Calculated properties

Crystal  Symmetry  Case  Theory  Result  measured
hcp Sc  P63/mmc  -  PBEsol  elastic constant C33 105.9 GPa; elastic constant C44 32.52 GPa; highest Γ-point phonon frequency of the simulation cell 235.3 cm^-1; ν_VRH 0.250; vL (polycrystal) 5.721 km/s; vt (polycrystal) 3.302 km/s  C33 = 106.2 GPa (single crystal, 300 K), C44 = 27.7 GPa (single crystal), Poisson's ratio = 0.279 (hcp, α, 298 K), longitudinal speed of sound = 5.57 km/s (polycrystal, transducer transit time), transverse speed of sound = 3.07 km/s
trigonal RbSrRhF6  P312, No. 149  -  HISS  elastic constant C33 57.15 GPa; elastic constant C44 26.65 GPa; ν_VRH 0.334; vL (polycrystal) 4.374 km/s; vt (polycrystal) 2.183 km/s; θD from elastic constants 282.2 K  -
tetragonal LiTaN2  I-42d, No. 122  -  PBEsol  elastic constant C33 150.9 GPa; elastic constant C44 58.70 GPa; ν_VRH 0.270; vL (polycrystal) 4.453 km/s; vt (polycrystal) 2.499 km/s; θD from elastic constants 352.3 K  -
tetragonal LaFeSi3  I4mm, No. 107  -  HSE12s  elastic constant C33 227.3 GPa; elastic constant C44 73.15 GPa; ν_VRH 0.246; vL (polycrystal) 6.368 km/s; vt (polycrystal) 3.697 km/s; θD from elastic constants 479.2 K  -
tetragonal TiNb2Si2  P4/mbm, No. 127  -  PBEsol  elastic constant C33 323.1 GPa; elastic constant C44 150.5 GPa; ν_VRH 0.222; vL (polycrystal) 7.659 km/s; vt (polycrystal) 4.581 km/s; θD from elastic constants 608.2 K  -
trigonal RbLiTeBr6  P312, No. 149  -  PBEsol  elastic constant C33 11.74 GPa; elastic constant C44 5.25 GPa; ν_VRH 0.317; vL (polycrystal) 2.193 km/s; vt (polycrystal) 1.135 km/s; θD from elastic constants 114.9 K  -
tetragonal K2BiO3F  I4mm, No. 107  -  PBEsol  elastic constant C33 83.08 GPa; elastic constant C44 17.09 GPa; ν_VRH 0.290; vL (polycrystal) 4.336 km/s; vt (polycrystal) 2.356 km/s; θD from elastic constants 305.8 K  -
4H-silicon carbide  -  at 2.5 GPa  PBEsol  elastic constant C33 561.2 GPa; elastic constant C44 158.3 GPa; ν_VRH 0.181; vL (polycrystal) 12.17 km/s; vt (polycrystal) 7.595 km/s; θD from elastic constants 1148 K  SiC (4-layer polytype, P63mc) at ambient pressure: Poisson's ratio = 0.21 (298 K, 4H or 6H polytype); SiC (4H, P63mc) at ambient pressure: C33 = 553 GPa (300 K), C44 = 163 GPa (300 K), longitudinal speed of sound = 13.5 km/s, Debye temperature = 1300 K (300 K); SiC (phase not stated) at ambient pressure: transverse speed of sound = 7.5 km/s (ceramic, 298 K, hot-pressed)